DFT results

With SevenNet-l3i5 (machine-learned potential), we obtain for wurtzite AlSb (+0.5% (11-20) biaxial strain) a cell volume per atom of 30.4 Å^3/atom. Experiment gives unstrained AlSb (F-43m) a volume of 28.86 Å³/atom (diffraction).
With LDA, we obtain for Mo4SeTe7 (P3m1) a hole effective mass (harmonic mean over directions) of 1.344 m_e.
With GGA-PBEsol, we obtain for ordered ZrSi0.75Ge0.25 (P2/m) a calculated bandgap energy of 0.00 eV.
Calculations on NbLiS3 (R-3) with GGA-PBEsol yield a hole effective mass (harmonic mean over directions) of 0.768 m_e.
With RPBE, we obtain for a 2D sheet of ordered AlSe0.5S0.5 (biaxial strain ε∥ = +6%) a conduction band minimum below the vacuum level of 3.92 eV.
Calculations on AlCuAg (P3m1) (uniaxial [0001] strain of -2.4%) with PET-OMAD-S (machine-learned potential) yield a cell volume per atom of 14.4 Å^3/atom.
With r2SCAN+rVV10, we obtain for NbHf3O8 (Pm-3m) a formation enthalpy of -3.59 eV atom⁻¹.
With PET-OMAD-S (machine-learned potential), we obtain for ScTaGa2 (Pmm2) a cell volume per atom of 17.7 Å^3/atom.
Calculations on ordered GaTe0.25Se0.75 (P3m1) (+2.4% strain along [11-20], no Poisson relaxation) with PBE+D3(BJ) yield a hole effective mass (harmonic mean over directions) of 0.120 m_e, a strain energy Es of 3.531 meV/atom and a uniaxial stress σ (positive in tension) of 1.919 GPa.
With HSE03, we obtain for VZrS4 (P-6m2) (-1% (0001) biaxial strain) a net magnetic moment μ of 0.17 μB per atom.
Calculations on MgLaLiP2 (Pmmm) with GGA-PBE yield an electronic density of states near the Fermi level (within about 0.2 eV) of 0.311 states/eV per atom.
With HSE, we obtain for a 2D sheet of Ga2SeTe2 (with the lattice vectors of Sb2SeTe2) a calculated bandgap energy of 0.00 eV.